At the HSE06 level, scheelite LiLuF$_4$ shows an elastic stiffness coefficient c$_{33}$ of 172 GPa, an elastic stiffness coefficient c$_{44}$ of 42.2 GPa and an elastic stiffness coefficient c$_{66}$ of 26.0 GPa. At the rVV10 level, B1 NbC shows a sound velocity, longitudinal of 8.50 km/s, a v$_T$ of 5.07 km/s and a Debye temperature of 736 K. When it is measured, the Debye temperature is 790 K (calorimetric, T³ term of the low-temperature heat capacity). According to PBE, EuO (Fm-3m, #225) has an atomic volume of 16.2 Å³/atom. Experiment gives EuO (Fm-3m) a volume of 17.01 Å³/atom (diffraction). According to BLYP, A-type Pr$_2$O$_3$ (P-3m1, #164) has an atomic volume of 16.9 Å³/atom. Experiment gives Pr2O3 (P321) a volume of 15.40 Å³/atom (diffraction).